Formula; Space group; Case; Functional; Result; measured
ZnAu3; Cmce, No. 64; -; DFT (r2SCAN); ΔHf -0.15 eV/atom; -
Ga2CuRu; Fm-3m, No. 225; -; DFT (r2SCAN); ΔHf -0.13 eV/atom; -
Rb2TeCl4; I4/mmm, No. 139; -; r2SCAN+rVV10; "density 3.18 g cm⁻³; energy above the lowest-energy combination of other phases 47 meV atom⁻¹; crystal binding energy relative to isolated atoms 2.95 eV/atom"; -
Rh2ZnAl; P4/mmm; -; DFT (r2SCAN); average volume per atom 13.2 Å3/atom; -
AlN; F-43m; -; hybrid DFT (HSE06); "calculated smallest valence-to-conduction band separation at the same k-point 5.58 eV; density 3.27 g cm⁻³; energy above the lowest-energy combination of other phases 26 meV atom⁻¹"; "AlN (F-43m): smallest direct gap 5.93 eV (film, spectroscopic ellipsometry); AlN (hexagonal, P63mc): density 3.28 g/cm³"
LaHSiO3; P-62c, No. 190; (11-22) facet; DFT (r2SCAN); surface energy per unit area 1.06 J/m²; -
sulvanite NbCu3Se4; -; -; hybrid DFT (HSE06); "HSE06 hole complexity factor 2.0; smallest principal hole effective mass (HSE06) 0.73 m_e; largest eigenvalue of the HSE06 hole effective mass tensor 0.73 m_e; smallest HSE06 direct gap between the top two valence bands near the band edge 0.00 eV; assured hole Fermi surface complexity factor (HSE06) 2.0; assured HSE06 hole DOS effective mass 1.17 m_e"; -
AsSeS; C2/m, No. 12; -; hybrid DFT (HSE06); "calculated smallest valence-to-conduction band separation at the same k-point 1.13 eV; calculated band gap in the presence of spin-orbit coupling 0.86 eV"; -
Rh8Ga7PdF48; R-3, No. 148; -; DFT (r2SCAN); "density 5.18 g cm⁻³; energy above the lowest-energy combination of other phases 25 meV atom⁻¹; crystal binding energy relative to isolated atoms 3.96 eV/atom"; -
NbGa3Ca3Si2O14; P321, No. 150; -; r2SCAN+rVV10; magnetic moment per atom 0.00 μ_B/atom; -
Au2Ca; Imma, No. 74; -; DFT (r2SCAN); "modulus of rigidity (G) 16 GPa; Young's modulus 45 GPa"; -
Ti4N5; C2/m, No. 12; -; DFT (r2SCAN); ΔHf -1.74 eV/atom; -
Ga5AgBa4Se12; P-4, No. 81; -; hybrid DFT (HSE06); calculated band gap Eg 2.65 eV; -
CaS3O10; P21/c; -; DD-r2SCANH; difference between the lowest direct and fundamental band gaps (E_dir − Eg) in DD-r2SCANH 0.00 eV; -
FeB-type HfB; Pnma, No. 62; (211) facet; DFT (r2SCAN); surface energy per unit area 2.74 J/m²; -
La8Sc7CrO24; P-1; (201) surface; DFT (r2SCAN); ionization potential (IP) 4.57 eV; -